DFT results

Compound & Space group & System & Theory & Result & experiment \\
\hline
Fe7Al2 & No. 164 & at 2.5 GPa & PBEsol+DMFT & largest lasting moment of a d shell in the paramagnet 2.196 μB; largest instantaneous moment of a d shell 2.524 μB & - \\
tetragonal SiS2 & I-42d & at 6 GPa & MS1 & volume 19.6 Å³ per atom & SiS2 (I-42d) at ambient pressure: volume = 21.34 Å³/atom (diffraction) \\
BaPbTeO6 & No. 149 & - & hybrid DFT (HSE06) & computed band gap 3.46 eV & - \\
PtAuS2 & P2/m & - & DFT (r2SCAN) & density of states within about 0.2 eV of the Fermi level 0.207 states/eV per atom & - \\
Ag3LaGa2O6 & No. 12 & +1% uniaxial strain along [100] & DFT (r2SCAN) & energy relative to the unstrained cell 0.642 meV/atom; uniaxial stress, positive in tension 1.471 GPa & - \\
Sr2CaSn3O9 & No. 6 & on the lattice of Sr2CaTi3O9 & DFT (PBEsol) & computed band gap 3.28 eV & - \\
TaRuP & No. 62 & - & DFT (r2SCAN) & formation energy -0.83 eV per atom & - \\
SrAg2Pt & No. 63 & on the lattice of SrMg2Pt & v2-sregTM & computed band gap 0.00 eV & - \\